DFT results

ZrHfSiO6 (P2) (+4.5% uniaxial strain along [010]) was studied in DFT-PBEsol, where its lattice constant a equals 5.599 Å, its lattice constant b equals 6.673 Å, its lattice constant c equals 5.625 Å, its density equals 3.501 g/cm³, its mean distance to the nearest neighbour equals 1.770 Å and its shortest distance from Si to its first shell of neighbours equals 1.634 Å.

cubic perovskite BaNbO3 was studied in DFT-PBEsol, where its volume equals 14 Å³/atom. In experiments on BaNbO3 (Pm-3m), the volume is 13.18 Å³/atom (diffraction).

Within DFT (LDA), Na3OI (Pm-3m) (-1.2% biaxial strain in the (001) plane) is found to have a theoretical band gap of 2.3 eV.

Ru2FeSn (Fm-3m) (-2.4% biaxial strain in the (001) plane) was studied in DFT (LDA), where its magnetic moment equals 0.9 μB/atom. As measured, unstrained Ru2FeSn (Heusler, Fm-3m) has a saturation moment per atom of 0.825 μB (77 K, in a field of 7 kOe).

HfZr2TiO8 (Cmm2) (-1.5% biaxial strain in the (001) plane) was studied in DFT-r2SCAN, where its hole mass (harmonic mean over directions) equals 1.942 m_e, its energy relative to the unstrained cell equals 6.987 meV/atom and its mean in-plane stress, positive in tension equals -5.872 GPa.

Bi2FeAlO6 (C2/m) (at 8 GPa) was studied in DFT-PBEsol, where its longest distance from Al to its first shell of neighbours equals 1.874 Å and its change in volume equals -4.619 %.

Within PET-OMAD-S (machine-learned potential), In2Ga3AuBi6 (P3m1) (remark: without LO-TO splitting) is found to have a highest zone-center phonon of 172 cm-1.

Within DFT (LDA), PdCrO2 (C2/m) (ε_[010] = +1.5%, uniaxial) (remark: doubtful: the average over energy may be far from the value at the Fermi level itself, and can even change the other way) is found to have a density of states within about 0.4 eV of the Fermi level of 0.387 states/eV per atom.